First-principles data

crystal  symmetry  case  method  remark  result  measured
Ca₃AgAl₃Ge₂  P-62m  -  r2SCAN+rVV10  -  Wulff-shape surface energy Σγ_hkl A_hkl/ΣA_hkl 1.04 J m-2; flatness of the Wulff polyhedron 1.121; elongation of the equilibrium morphology 1; ECS sphericity 0.96; E_f of a 5 nm nanoparticle -0.270 eV per atom  -
half-Heusler ZrCoSb  F-43m  -  r2SCAN  -  K_0 146 GPa  bulk modulus 135 GPa
LaBi  Fm-3m  -  r2SCAN+rVV10  -  K_0 53 GPa  bulk modulus 52 GPa (rock salt (B1), powder, high-pressure synchrotron XRD)
KGe3AsP2  Pmc21  (021) surface  r2SCAN+rVV10  perhaps lowered by a distortion  surface energy σ 0.6 J m-2  -